First-principles data

* monoclinic K<sub>2</sub>NaInI<sub>4</sub> [P2/m], neutral I<sub>In</sub>, 32-atom host supercell: DD-RSH-CAM (remark: doubtful) computed width of the largest electronic gap close to E<sub>F</sub> 2.647 eV
* trigonal ordered Rb<sub>1.5</sub>Na<sub>0.5</sub>BeF<sub>4</sub> [P-3m1], Li<sub>Be</sub>, 25% Li-doped: AM05 computed width of the largest electronic gap close to E<sub>F</sub> 6.803 eV, computed highest occupied to lowest unoccupied eigenvalue gap 0.000 eV
* orthorhombic MgHN [Ama2]: rMGGAC computed width of the largest electronic gap close to E<sub>F</sub> 3.437 eV, computed highest occupied to lowest unoccupied eigenvalue gap 3.437 eV
* rhombohedral Zn<sub>3</sub>Al<sub>2</sub>Te<sub>6</sub> [R3], neutral Va<sub>Zn</sub>, 33-atom host supercell: HSE06 (remark: doubtful) computed width of the largest electronic gap close to E<sub>F</sub> 1.278 eV
* KAsS3 [P1]: HSE06 computed width of the largest electronic gap close to E<sub>F</sub> 2.842 eV, computed highest occupied to lowest unoccupied eigenvalue gap 2.842 eV
* monoclinic strontium dialuminate (SrAl<sub>4</sub>O<sub>7</sub>) [C2/c], Au<sub>Al</sub> (site 1 of 2), 1 out of 8: M05-2X computed width of the largest electronic gap close to E<sub>F</sub> 6.168 eV, computed highest occupied to lowest unoccupied eigenvalue gap 6.168 eV [expt.: SrAl4O7 (C2/c): optical gap = 5.11 eV (powder, doped with 15% Dy3+, combustion synthesis, UV absorption)]
* orthorhombic ordered Si<sub>0.5</sub>Ge<sub>0.2</sub>Sn<sub>0.3</sub> [Imm2], As<sub>Ge</sub> (next to 4 Sn), 1 out of 6: HSE06 computed width of the largest electronic gap close to E<sub>F</sub> 0.540 eV, computed highest occupied to lowest unoccupied eigenvalue gap 0.000 eV
* thortveitite-type indium germanate [C2/m], C<sub>O</sub> (site 2 of 3), 7.14% C-doped: HSE06 computed width of the largest electronic gap close to E<sub>F</sub> 2.084 eV, computed highest occupied to lowest unoccupied eigenvalue gap 2.084 eV, total magnetization of the cell 2 Bohr magnetons, largest local spin magnetic moment μ<sub>spin</sub> 1.027 Bohr magnetons [expt.: undoped In2Ge2O7 (C2/m): band gap = 4.43 eV]
* rhombohedral Ga<sub>2</sub>Al<sub>5</sub>N<sub>7</sub> [R3m], C<sub>N</sub> (site 1 of 7), 14.3% C-doped: WC (remark: doubtful) computed width of the largest electronic gap close to E<sub>F</sub> 1.243 eV
* WMoS3Te [Pm], neutral Te-on-Mo antisite (next to 5 S and 1 Te), 24-atom cell: HSEsol computed width of the largest electronic gap close to E<sub>F</sub> 0.399 eV, computed highest occupied to lowest unoccupied eigenvalue gap 0.327 eV
* monoclinic ordered Sc<sub>0.375</sub>In<sub>0.375</sub>Al<sub>0.25</sub>N [C2]: HSE06 computed width of the largest electronic gap close to E<sub>F</sub> 3.195 eV, computed highest occupied to lowest unoccupied eigenvalue gap 3.195 eV
* BaZnCO3F2 [P63/m], Se substituting for F, 1 in 12: HSE06 computed width of the largest electronic gap close to E<sub>F</sub> 3.757 eV, computed highest occupied to lowest unoccupied eigenvalue gap 1.084 eV, total magnetization of the cell 1 Bohr magnetons, largest local spin magnetic moment μ<sub>spin</sub> 0.525 Bohr magnetons
* rhombohedral ordered W<sub>0.5</sub>Mo<sub>0.5</sub>Se<sub>2</sub> [R3m], I<sub>Se</sub> (site 4 of 4), 1 out of 16: vdW-DF-cx computed width of the largest electronic gap close to E<sub>F</sub> 0.600 eV, computed highest occupied to lowest unoccupied eigenvalue gap 0.000 eV [expt.: W0.5Mo0.5Se2 (monolayer, P63/mmc): optical gap = 1.57 eV (monolayer, 300 K, photoluminescence)]
* monoclinic ordered Mg<sub>0.5</sub>Zn<sub>0.5</sub>S<sub>0.5</sub>Se<sub>0.5</sub> [Cm], P<sub>Se</sub> (next to 4 Zn), 11.1% P-doped: PBEsol computed width of the largest electronic gap close to E<sub>F</sub> 1.839 eV, computed highest occupied to lowest unoccupied eigenvalue gap 0.000 eV
* monoclinic InGaAlAs<sub>3</sub> [C2]: PBEsol computed width of the largest electronic gap close to E<sub>F</sub> 0.519 eV, computed highest occupied to lowest unoccupied eigenvalue gap 0.519 eV
* monoclinic Cs<sub>2</sub>AcLaS<sub>4</sub> [P2/m], neutral Va<sub>Cs</sub> (site 1 of 2), 32-atom host supercell: RS-DDH computed width of the largest electronic gap close to E<sub>F</sub> 3.162 eV, total magnetization of the cell 1 Bohr magnetons, largest local spin magnetic moment μ<sub>spin</sub> 0.132 Bohr magnetons
* trigonal CdCo<sub>2</sub>F<sub>6</sub> [P-31m]: BLYP (remark: doubtful) computed width of the largest electronic gap close to E<sub>F</sub> 0.661 eV
* stishovite (silica) [P4<sub>2</sub>/mnm], Na<sub>Si</sub>, 6.25% Na-doped: r2SCAN50 computed width of the largest electronic gap close to E<sub>F</sub> 6.513 eV, computed highest occupied to lowest unoccupied eigenvalue gap 1.137 eV, total magnetization of the cell 3 Bohr magnetons, largest local spin magnetic moment μ<sub>spin</sub> 0.579 Bohr magnetons [expt.: undoped SiO2 (P42/mnm): optical gap = 8.75 eV (single crystal, 290 K, optical absorption threshold)]
* t-zirconia, Ag<sub>Zr</sub>, 25% Ag-doped: MS2 computed width of the largest electronic gap close to E<sub>F</sub> 2.138 eV, computed highest occupied to lowest unoccupied eigenvalue gap 0.000 eV [expt.: undoped ZrO2 (tetragonal, P42/nmc): band gap = 5.8 eV]
* orthorhombic cesium tetrachloroaluminate (CsAlCl<sub>4</sub>) [Pnma], neutral Va<sub>Al</sub>, 24-atom host supercell: evGW0@r2SCAN (remark: doubtful: the cell, or its vacuum, may be too small for this result) computed width of the largest electronic gap close to E<sub>F</sub> 4.886 eV, computed highest occupied to lowest unoccupied eigenvalue gap 4.886 eV
* rhombohedral ordered In<sub>0.5</sub>Al<sub>0.5</sub>P<sub>0.75</sub>As<sub>0.25</sub> [R3m], Ge<sub>As</sub> (next to 3 Al and 1 In), 1 out of 6: HSE06 computed width of the largest electronic gap close to E<sub>F</sub> 1.564 eV, computed highest occupied to lowest unoccupied eigenvalue gap 0.000 eV
* PdSe<sub>6</sub>I<sub>2</sub>, 2D slab: HSE06+D3(BJ) computed width of the largest electronic gap close to E<sub>F</sub> 1.970 eV, computed highest occupied to lowest unoccupied eigenvalue gap 1.970 eV
* Zn3SSe2 [I-4m2], P substituting for Se, 1 in 10: LDA computed width of the largest electronic gap close to E<sub>F</sub> 1.408 eV, computed highest occupied to lowest unoccupied eigenvalue gap 0.000 eV
* triclinic Cs<sub>2</sub>Hg<sub>3</sub>I<sub>8</sub> [P1]: DD-r2SCANH computed width of the largest electronic gap close to E<sub>F</sub> 3.324 eV, computed highest occupied to lowest unoccupied eigenvalue gap 3.324 eV
* Cs2RuCl2Br4 [I4/mmm, #139], point defect Vac(Cl)^×, 36-atom cell: HSE06 (remark: doubtful) computed width of the largest electronic gap close to E<sub>F</sub> 0.698 eV
* monoclinic ordered Ga<sub>0.2</sub>Al<sub>0.8</sub>As<sub>0.4</sub>Sb<sub>0.6</sub> [Cm]: optB86b-vdW computed width of the largest electronic gap close to E<sub>F</sub> 0.805 eV, computed highest occupied to lowest unoccupied eigenvalue gap 0.805 eV
* trigonal zinc sulfide (ZnS) [P3m1], Ir<sub>Zn</sub> (site 1 of 8), 3.12% Ir-doped: HSE06 (remark: doubtful: the moment doesn't fit the electron count, so bands are partly filled on this k-mesh) computed width of the largest electronic gap close to E<sub>F</sub> 0.447 eV, computed highest occupied to lowest unoccupied eigenvalue gap 0.000 eV, total magnetization of the cell 1.5 Bohr magnetons, largest local spin magnetic moment μ<sub>spin</sub> 0.927 Bohr magnetons [expt.: undoped ZnS (phase not stated): band gap = 3.6 eV (bulk)]
* tetragonal GaAl<sub>5</sub>As<sub>6</sub> [P-4m2]: DSH computed width of the largest electronic gap close to E<sub>F</sub> 2.184 eV, computed highest occupied to lowest unoccupied eigenvalue gap 2.184 eV
* delafossite AgAlO2 [R-3m], As substituting for Ag, 1 in 7: HSE06 (remark: doubtful: a hybrid seldom loses a moment, so this one has probably kept a false state from its start) computed width of the largest electronic gap close to E<sub>F</sub> 1.417 eV, computed highest occupied to lowest unoccupied eigenvalue gap 0.000 eV, total magnetization of the cell 0.000 Bohr magnetons, largest local spin magnetic moment μ<sub>spin</sub> 0.000 Bohr magnetons [expt.: undoped AgAlO2 (R-3m): optical gap = 3.6 eV (powder, diffuse reflectance)]
* In6N5As [P31m], neutral As-on-In antisite (site 3 of 3), 36-atom cell: PBE0 computed width of the largest electronic gap close to E<sub>F</sub> 1.297 eV, computed highest occupied to lowest unoccupied eigenvalue gap 1.297 eV
* orthorhombic MnPt<sub>3</sub>O<sub>6</sub> [Cmmm], neutral Va<sub>Pt</sub> (6-fold site), 30-atom host supercell: HISS (remark: not the ground state) computed width of the largest electronic gap close to E<sub>F</sub> 0.388 eV, computed highest occupied to lowest unoccupied eigenvalue gap 0.000 eV, total magnetization of the cell 11 Bohr magnetons
* monoclinic Sc<sub>4</sub>InAlN<sub>6</sub> [Pm]: HSE06 computed width of the largest electronic gap close to E<sub>F</sub> 1.982 eV, computed highest occupied to lowest unoccupied eigenvalue gap 1.982 eV